{"compound": "GaIn2Te2S", "space_group": "P4mm, tetragonal", "system": "under 3 GPa pressure", "method": "r2SCAN+D3(BJ)", "unit-cell parameter a [Å]": 3.615, "c lattice constant [Å]": 12.08, "density [g/cc]": 6.173, "average distance from each atom to its closest neighbor [Å]": 2.804, "shortest Te nearest-neighbour distance [Å]": 2.783, "distance from Te to its farthest first-shell neighbor [Å]": 3.053}
{"compound": "orthorhombic lanthanum titanium trioxide", "space_group": "Pnma, orthorhombic", "system": "uniaxially strained by -0.8% along [001]", "expt.": "LaTiO3 (orthorhombic perovskite, GdFeO3-type, Pnma): a = 5.644, b = 5.588, c = 7.901 Å (8 K, Pbnm setting, high-resolution neutron powder diffraction, on the paper's own axes)", "method": "DFT (r2SCAN)", "unit-cell parameter a [Å]": 5.633, "lattice constant b [Å]": 7.908, "c lattice constant [Å]": 5.517, "density [g/cc]": 6.345, "average distance from each atom to its closest neighbor [Å]": 2.101, "shortest O nearest-neighbour distance [Å]": 2.008}
{"compound": "Bi3Ca7O2", "space_group": "I4/mmm, tetragonal", "method": "DFT (r2SCAN)", "unit-cell parameter a [Å]": 4.731, "c lattice constant [Å]": 27.01, "density [g/cc]": 5.161, "average distance from each atom to its closest neighbor [Å]": 2.707}
{"compound": "Co7Al2Ru3", "space_group": "P3m1, trigonal", "method": "DFT (PBEsol)", "unit-cell parameter a [Å]": 2.609, "c lattice constant [Å]": 23.69, "density [g/cc]": 9.150, "average distance from each atom to its closest neighbor [Å]": 2.458}
{"compound": "AlLu3O6", "space_group": "R3, rhombohedral", "system": "under 9 GPa pressure", "method": "DFT (r2SCAN)", "unit-cell parameter a [Å]": 5.384, "c lattice constant [Å]": 13.79, "density [g/cc]": 9.323, "average distance from each atom to its closest neighbor [Å]": 1.983, "average Lu-site bond length (6 nearest neighbors) [Å]": 2.216}
{"compound": "C6I2N4Se2", "space_group": "P21/c", "system": "at 6 GPa", "method": "r2SCAN+D3(BJ)", "unit-cell parameter a [Å]": 3.507, "lattice constant b [Å]": 7.264, "c lattice constant [Å]": 16.17, "density [g/cc]": 4.505, "average distance from each atom to its closest neighbor [Å]": 1.504, "average Se-site bond length (2 nearest neighbors) [Å]": 1.782}
{"compound": "W3Nb2Ta3", "space_group": "Immm, orthorhombic", "method": "DFT (r2SCAN)", "unit-cell parameter a [Å]": 3.240, "lattice constant b [Å]": 4.603, "c lattice constant [Å]": 18.33, "density [g/cc]": 15.55, "average distance from each atom to its closest neighbor [Å]": 2.767}
{"compound": "Ni4CoMn", "space_group": "Pmmm, orthorhombic", "method": "DFT (PBEsol)", "unit-cell parameter a [Å]": 2.458, "lattice constant b [Å]": 3.466, "c lattice constant [Å]": 7.407, "density [g/cc]": 9.172, "average distance from each atom to its closest neighbor [Å]": 2.448}